First-principles data

compound; space group; system; lab value; method; remark; calculated direct gap E_g^dir [eV]
manganese germanium phosphide; I-42d; with r2SCAN cell and atomic positions; -; PBE0; -; 3.03
cubic rubidium tetrahydridoborate; F-43m; -; -; PBE0; -; 8.23
Ga₃Ce₃Ge₂O₁₀S₃; P-62c; -; -; PBE0; -; 3.88
SnCdNa₂S₄; C2; geometry optimized at the r²SCAN+rVV10 level; -; CAM-B3LYP; -; 5.61
Bi₂Mg₂Ca; P-3m1; geometry optimized at the r²SCAN+rVV10 level; -; G₀W₀@r2SCAN; -; 1.48
monoclinic lanthanum(III) phosphate; -; with r2SCAN cell and atomic positions; optical gap 8.0 eV (host exciton creation energy near 10 K); CAM-B3LYP; -; 11.00
antimony dioxide; Pna2₁; -; band gap 3.26 eV (powder, UV-vis absorption at room temperature); SCAN; -; 2.58
beta-BiKSe₂; -; geometry optimized at the r²SCAN+rVV10 level; BiKSe2 (alloy, Fm-3m): band gap 0.84 eV (diffuse reflectance); HISS; -; 2.35
niobium(V) iodide; P-1; geometry optimized at the r²SCAN+rVV10 level; -; G₀W₀@HSE06; -; 1.77
LiGaO2; Pna21; -; band gap 5.6 eV (powder, optical band gap); r2SCAN+D4; -; 4.01
Sr₂V₃O₁₈Se₅; Pnma; lattice parameters and atomic positions from r2SCAN+U; -; LC-ωPBE; -; 9.87
rocksalt lead monotelluride; -; geometry optimized at the r²SCAN+rVV10 level; smallest direct gap 0.32 eV (rocksalt, 300 K); G₀W₀@HSE06; -; 1.29
bismuth selenide iodide; Pnma; -; BiSeI (Pnma): smallest direct gap 1.39 eV (film, room-temperature photoluminescence peak); AM05; it relaxed far from the starting structure; 1.57
antifluorite dilithium selenide; -; -; -; HSE06+D3; -; 4.83
europium(II) tungstate; I4₁/a; -; -; r2SCAN+rVV10; -; 0.21
rocksalt rubidium chloride; Fm-3m; geometry optimized at the r²SCAN+rVV10 level; band gap 8.3 eV; evGW0; -; 8.68
Ba2V4Te3O18; C2/c; -; -; RPBE; it relaxed far from the starting structure; 3.01
HgF2; Fm-3m; -; -; HSE06, corrected for spin-orbit coupling; -; 2.48
Ba₂B₁₀O₁₇; P-1; with r2SCAN cell and atomic positions; -; DD-r2SCANH with spin-orbit coupling; -; 9.89
disilicon dinitride oxide; Cmc2₁; -; -; revTPSS; -; 5.19
dwornikite (NiSO₄·H₂O); -; -; -; LAK; -; 3.50
FeTe2O5Br; P21/c; -; -; r2SCAN+D4; -; 1.70
Bi2CdS4; C2/m; -; -; HSE06 hybrid DFT; -; 2.35
orthorhombic diruthenium trisilicide; -; -; band gap 1.04 eV (orthorhombic, single crystal, from electrical measurements); BLYP; -; 0.51
Cs2AgBiBr6; Fm-3m; -; Cs2AgBiBr6 (Fm-3m): smallest direct gap 2.5 eV (film, optical absorption); r2SCAN+rVV10, corrected for spin-orbit coupling; -; 1.92
samarium monoaluminate perovskite; -; -; -; DFT (PBE); 4f levels left out; 4.83
BaSrTi2O6; Fm-3m; -; BaSrTi2O6 (alloy, Pm-3m): smallest direct gap 3.96 eV (film, optical transmittance); r2SCANh; -; 3.05
tetragonal TlInTe2; I4/mcm; on the r2SCAN+rVV10 structure; -; evGW0; -; 1.47
KTP-type RTP; -; -; optical gap 3.44 eV (along a, polarized transmission); r2SCAN0; -; 5.99
CsCl-type thallium monobromide; Pm-3m; geometry optimized at the r²SCAN+rVV10 level; smallest direct gap 3.05 eV (optical); DD-r2SCANH with spin-orbit coupling; -; 2.83
KCu4AsS4; P21; -; -; r2SCANh; -; 2.22
rocksalt barium monoselenide; -; geometry optimized at the r²SCAN+rVV10 level; smallest direct gap 3.66 eV (NaCl type, single crystal, 2 K, direct gap at X point); HSE06 hybrid DFT; -; 3.04